{"formula": "Ga2AlN3", "sg": "P3m1, trigonal", "xc": "HSEsol", "theoretical bandgap energy [eV]": 3.62, "measured": "Ga2AlN3 (alloy, P63mc): band gap = 4.09 eV (film, photoluminescence peak)"}
{"formula": "ZrHf3Si4", "sg": "Pmm2, orthorhombic", "case": "on the lattice of ZrTi3Si4", "xc": "PBE", "electronic DOS in a window of about ±0.2 eV centered on the Fermi energy [states/eV per atom]": 0.380}
{"formula": "LaBiAl2O6", "sg": "P-3m1, trigonal", "xc": "MACE-MPA-0 (machine-learned potential)", "remark": "without LO-TO splitting", "maximum zone-center phonon frequency (no LO-TO splitting) [cm^-1]": 810}
{"formula": "Ga2Al2P3Sb", "sg": "Pm", "xc": "MACE-MPA-0 (machine-learned potential)", "cell volume per atom [Å³/atom]": 22.7}
{"formula": "Ni2OSBr2", "sg": "Pmm2, orthorhombic", "case": "at 3 GPa", "xc": "LDA", "total magnetic moment per atom [μB/atom]": 0.07}
{"formula": "Hg2SeTe", "sg": "P3m1, trigonal", "case": "+3% uniaxial strain along [11-20]", "xc": "rev-vdW-DF2", "remark": "without LO-TO splitting", "maximum zone-center phonon frequency (no LO-TO splitting) [cm^-1]": 152}
{"formula": "Cd2SeTe", "sg": "P3m1, trigonal", "xc": "rSCAN", "relative energy vs. the P-4m2 polymorph [meV/atom]": 6.13}
{"formula": "MoReSe4", "sg": "P-6m2, hexagonal", "xc": "PBEsol", "electronic DOS in a window of about ±0.2 eV centered on the Fermi energy [states/eV per atom]": 0.595}
{"formula": "Mg2CdZnS4", "sg": "I-42m, tetragonal", "xc": "PET-MAD-S 1.6 (machine-learned potential)", "bulk modulus [GPa]": 63}
{"formula": "SnSe", "case": "sheet", "xc": "LDA", "remark": "without LO-TO splitting", "maximum zone-center phonon frequency (no LO-TO splitting) [cm^-1]": 200}
{"formula": "calcite-type CoCO3", "xc": "PBE", "bulk modulus [GPa]": 116, "measured": "bulk modulus = 125 GPa"}
{"formula": "Co4Ni4Si3Ge", "sg": "Pm, monoclinic", "xc": "PBE", "electronic DOS in a window of about ±0.4 eV centered on the Fermi energy [states/eV per atom]": 0.768}
{"formula": "L10 PtZn", "case": "-2% biaxial strain in the (001) plane", "xc": "PET-OMat-S (machine-learned potential)", "remark": "without LO-TO splitting", "maximum zone-center phonon frequency (no LO-TO splitting) [cm^-1]": 195}
{"formula": "rock-salt YSe", "sg": "Fm-3m", "case": "+2.4% biaxial strain in the (001) plane", "xc": "r2SCAN", "remark": "without LO-TO splitting", "maximum zone-center phonon frequency (no LO-TO splitting) [cm^-1]": 216}
{"formula": "Sn2Ge3Si3", "sg": "Cm", "case": "+2.4% uniaxial strain along [100]", "xc": "GFN1-xTB (tight binding)", "ΔE vs. the undeformed cell [meV/atom]": 4.241, "stress along the uniaxial loading direction (positive for tension) [GPa]": 2.254}
{"formula": "ZrTaNb4N6", "sg": "P3m1, trigonal", "case": "+1.5% biaxial strain in the (0001) plane", "xc": "TPSS", "electronic DOS in a window of about ±0.4 eV centered on the Fermi energy [states/eV per atom]": 0.259}